TaNbO$_{5}$ [Pm], biaxially strained by -1.6% in the (001) plane by PBEsol -> calculated minimum direct energy gap 2.727 eV
cubic perovskite RbMgF3 [Pm-3m] by HSE06@PBE -> calculated minimum direct energy gap 9.686 eV
α-bismuth(III) selenide by GW (G₀W₀@PBE) -> calculated minimum direct energy gap 0.412 eV [expt.: band gap 0.27 eV (tetradymite, 298 K)]
ordered AlTe$_{0.25}$Se$_{0.5}$S$_{0.25}$ [P3m1], cell parameters taken from Ga$_{4}$TeSe$_{2}$S by r²SCAN+D3(BJ) -> calculated minimum direct energy gap 1.970 eV
rutile SnO2 [P42/mnm], at 8 GPa by HSE06@PBE -> calculated minimum direct energy gap 2.991 eV [expt.: SnO2 (tetragonal, P42/mnm) at ambient pressure: band gap 3.6 eV]
KAgTe [P4/nmm] by HSE03 -> calculated minimum direct energy gap 1.439 eV
ordered Sn$_{0.75}$Ge$_{0.25}$O [Cm] by HSE06@PBE -> calculated minimum direct energy gap 2.573 eV
ordered Sn$_{0.5}$Si$_{0.5}$O$_{2}$ [P2$_{1}$] by WC -> calculated minimum direct energy gap 2.530 eV
Zr$_{3}$SnO$_{8}$ [C2/m] by mBJ -> calculated minimum direct energy gap 3.855 eV
lithium niobate [C2/m] by PBE -> calculated minimum direct energy gap 3.747 eV [expt.: LiNbO3 (R3c): smallest direct gap 4.12 eV (optical absorption)]
ordered CdTe$_{0.5}$Se$_{0.5}$ [Cm] by HSE06@PBE -> calculated minimum direct energy gap 1.167 eV
SbFeO3 [R3c], spins alternating (0001) planes by PBE+U -> calculated minimum direct energy gap 1.938 eV